Simulation summary

## Na3YBr6 (sodium yttrium bromide) (space group P2_1/c)
G0W0@r2SCAN (with r2SCAN's spin-orbit coupling added) results
theoretical minimum direct band gap (G0W0+SOC): 7.05 eV
theoretical energy difference between the lowest direct and fundamental quasiparticle gaps (G₀W₀ including spin–orbit coupling): 0.00 eV

## LiNdGeO4 (space group Pbcn)
r²SCAN results
remark: may include the filling of a band
deintercalation potential of the least strongly bound Li atom: 4.76 V
E_bind (least tightly bound Li atom): 4.76 eV

## PdPtBi2(11-20) slab (space group P-3m1)
r²SCAN results
work function Φ: 4.4 eV

## Cd2AuGaSe2S2 (space group Cm)
r2SCAN+rVV10 results
volumetric mass density: 6.17 g/cc
energy above the convex hull of competing phases: 146 meV atom⁻¹
cohesive energy: 3.14 eV/atom

## LaNi2Rh3(21-32) slab (space group P6/mmm), without spin polarization
r²SCAN results
surface energy σ: 2.0 J/m²

## TlCdBr3 (space group Pnma)
r²SCAN results
cell volume per atom: 31 Å^3/atom
experiment: volume 29.86 Å³/atom (diffraction)

## Pt3Bi4Te2 (space group P31m)
r2SCAN+rVV10 results
cell volume per atom: 26 Å^3/atom

## C40 vanadium disilicide (space group P6_422)
a learned potential, at 300 K with vibrations, on a structure that the potential relaxed and DFT didn't results
volume at 300 K from a machine-learned potential including vibrational effects: 12.75 Å^3/atom
experiment: volume 12.82 Å³/atom (diffraction)